Computed values

When BaSiSr (Pnma) is calculated with r2SCAN meta-GGA, the volume per atom is 36 A^3/atom.

We ran r2SCAN meta-GGA on ordered K$_{1.5}$Li$_{0.5}$MoO$_4$ (P$\bar{3}$m1) and found that its volume per atom is 16 A^3/atom.

When ordered Sr$_{0.5}$Ca$_{3.5}$Mn$_3$TiO$_{10}$ (P1) is calculated with r2SCAN+U, the volume per atom is 13 A^3/atom.

We ran r2SCAN meta-GGA on Cr2Ru5Ir (Amm2) and found that its volume per atom is 13 A^3/atom.

When SrCa3N (P21/c) is calculated with r2SCAN+rVV10, the volume per atom is 32 A^3/atom.

When Al$_2$CuPd$_5$ (Pbam) is calculated with r2SCAN meta-GGA, the volume per atom is 14 A^3/atom.

When Gd2AuAl6Si4 (R-3m) is calculated with r2SCAN meta-GGA, the volume per atom is 20 A^3/atom. In the lab, it shows a volume of 19.58 Å³/atom (293 K, diffraction).

When Ag$_2$F$_6$RhTl (R$\bar{3}$) is calculated with r2SCAN meta-GGA, the volume per atom is 16 A^3/atom.

When Al$_2$Ba$_3$H$_6$O$_{18}$P$_6$ (R$\bar{3}$) is calculated with r2SCAN meta-GGA, the volume per atom is 13 A^3/atom. When it is measured, the volume is 12.55 Å³/atom (293 K, diffraction).

When Fe$_8$NbY$_3$ (R3m) is calculated with r2SCAN meta-GGA, the volume per atom is 16 A^3/atom.

When CoSn$_2$Sr (Cmcm) is calculated with r2SCAN meta-GGA, the volume per atom is 25 A^3/atom.

We ran r2SCAN meta-GGA on Ti3PdAl4 (P4/mmm) and found that its volume per atom is 16 A^3/atom.